Computed values

crystal  symmetry  functional  remark  result  experiment
B2 PrZn  -  GGA-PBE  -  density 6.67 g/cm³; energy above competing phases -32 meV/atom; states at Fermi level 1.10 per eV per atom  -
CoI2  P-4m2  r2SCAN+rVV10  -  volume 35 Å³ per atom  -
CsSnI3  P63, #173  HSE  -  volume 59 Å³ per atom  CsSnI3 (Pnma): volume = 43.59 Å³/atom (300 K, diffraction)
Cs4Au2(CN)Cl  R3m  r2SCAN+rVV10  -  net magnetic moment 0.0 μB per atom  -
BeGa2Se4  I-4, #82  HSE  -  calculated band gap 2.7 eV  -
Hg2O  P3121  r2SCAN+rVV10  -  net magnetic moment 0.0 μB per atom  -
CuMg2Ni3O6  Cm  r²SCAN  the magnetic order is undecided  largest atomic moment 1.57 μB; magnetisation 0.11 T; size of the spin polarisation at Fermi level 100 %; lead of parallel spins over the best other order -73 meV per magnetic atom  -
Ba2LaI7  R-3m  r²SCAN  -  formation energy -1.9 eV per atom  -